## tetragonal InTe (space group I4/mcm, tetragonal)
PET-OMAD-S (machine-learned potential) results
volume per atom: 30.6 Å³ per atom
measured: InTe (Fm-3m): volume 29.22 Å³/atom (diffraction)

## ZrTaC₂ (space group P4/mmm, tetragonal)
TPSS results
DOS near E_F (about ±0.2 eV): 0.284 states/eV per atom
Fermi velocity averaged over the Fermi surface: 7.569 10⁵ m/s